Compound & Space group & Case & Method & Remark & Result & experiment \\
\hline
beta-cristobalite silica & #122 & - & non-SCC DFTB (tight binding) & - & volume 14.1 Å^3/atom & SiO2 (P3121): volume 12.62 Å³/atom (diffraction) \\
B4P2AsSb & Pmm2 & - & PBEsol & - & longitudinal wave velocity of the polycrystalline aggregate 8.181 km s⁻¹; shear sound speed (polycrystalline) 5.213 km s⁻¹; Debye characteristic temperature from elastic data 716.7 K & - \\
TiN (titanium nitride) & #194 & in the unit cell of ZrN & MACE-MPA-0 (machine-learned potential) & - & G$_{Hill}$ 36.11 GPa; isotropic Young's modulus in the Voigt–Reuss–Hill (VRH) scheme 92.03 GPa; elastic constant C$_{11}$ 145.0 GPa; elastic constant C$_{12}$ 84.86 GPa; elastic constant C$_{13}$ -39.35 GPa; elastic constant C$_{33}$ 310.7 GPa & unstrained TiN (Fm-3m): shear modulus 173 GPa (Brillouin scattering), Young's modulus 345 GPa \\
intermetallic MnCo$_2$NiAl$_4$ & #47 & P4/mmm ordered phase & SevenNet-l3i5 (machine-learned potential) & - & volume 12.1 Å^3/atom & - \\
S1 Se1 Te2 Zn4 & P3m1, trigonal & - & Stillinger-Weber (force field) & - & bulk modulus K 86 GPa & - \\
CaF2 & Fm-3m & - & PBE+D3(BJ) & doubtful: it includes the strain energy of another functional's geometry & formation energy -4.00 eV per atom & formation enthalpy -1219.6 kJ/mol, or -4.2134 eV/atom \\
ordered CdSe$_{0.5}$Te$_{0.5}$ & #166 & - & PBEsol & - & DOS within ~0.2 eV of E$_F$ 0.324 states/eV per atom; average v$_F$ 4.699 10⁵ m/s & - \\
GaAl5Sb3As3 & Pm & - & r2SCAN+D3(BJ) & - & computed E$_g$^dir 0.933 eV & - \\
tungsten vanadium sulfide (WVS4) & P-6m2, no. 187 & - & r2SCAN & doubtful: it includes the strain energy of another functional's geometry & formation energy -0.98 eV per atom & - \\
lead cadmium sulfide PbCd$_2$S$_3$ & #9 & under uniaxial strain of -3.6% in the [010] direction, other dimensions fixed & RPBE & - & computed E$_{gap}$ 1.85 eV & - \\
ZrTi3Si8 & Amm2 & - & optB86b-vdW & - & DOS within ~0.4 eV of E$_F$ 0.294 states/eV per atom & - \\
MoWS$_2$Se$_2$ & #156 & - & r2SCAN & doubtful: it includes the strain energy of another functional's geometry & formation energy -0.80 eV per atom & - \\
MgCuPCl & #25 & -0.75% [100] uniaxial strain & PBE & - & volume 22.7 Å^3/atom & - \\
lithium erbium selenide LiErSe$_2$ & #166 & - & PBE+U & - & computed E$_{gap}$ 1.00 eV & - \\
ordered Mg$_{0.5}$Zn$_{0.5}$Cu$_3$ & #123 & +0.8% biaxial strain parallel to (110) & PBEsol+D3(BJ) & - & computed E$_{gap}$ 0.00 eV & - \\
HfMoN2 & P-6m2 & on the lattice of HfZrN2 & RPBE & - & DOS within ~0.2 eV of E$_F$ 0.678 states/eV per atom & - \\
ordered W$_{0.5}$Mo$_{0.5}$O$_3$ & #99 & +2% (001) biaxial strain, out-of-plane dimension fixed & r2SCAN & - & longest Mo bond length in the first coordination shell 1.926 Å & - \\
lanthanum manganese oxide LaMn$_2$O$_4$ & #15 & - & PBE+U & - & a 8.137 Å; b-axis lattice constant 10.20 Å; unit-cell edge length c 6.010 Å; lattice angle β of the conventional cell 132.0 degrees & - \\
cadmium calcium oxide CdCaO$_2$ & #115 & - & PET-OMat-S (machine-learned potential) & - & lowest ω$_{opt}$(Γ) (< 0 if imaginary) 121.1 1/cm & - \\
hcp Pd & P63/mmc & +1% biaxial strain in the (10-10) plane & rev-vdW-DF2 & - & volume 15.4 Å^3/atom & unstrained Pd (Fm-3m): volume 14.71 Å³/atom (diffraction) \\
scandium vanadium nitride Sc$_3$V$_3$N$_8$ & #174 & - & PET-OMAD-S (machine-learned potential) & - & volume 14.2 Å^3/atom & - \\
zinc-blende CdS & F-43m & - & GW (G₀W₀@PBE) & - & computed E$_g$^dir 1.985 eV & band gap 2.4 eV (zincblende, 300 K, direct) \\
Zr3TiN4 & P4/mmm & - & PBE & - & lowest ω$_{opt}$(Γ) (< 0 if imaginary) 137.5 1/cm & - \\
Sn$_2$CSi & #156 & +2.4% [0001] uniaxial strain & PET-OMat-S (machine-learned potential) & - & volume 22.3 Å^3/atom & - \\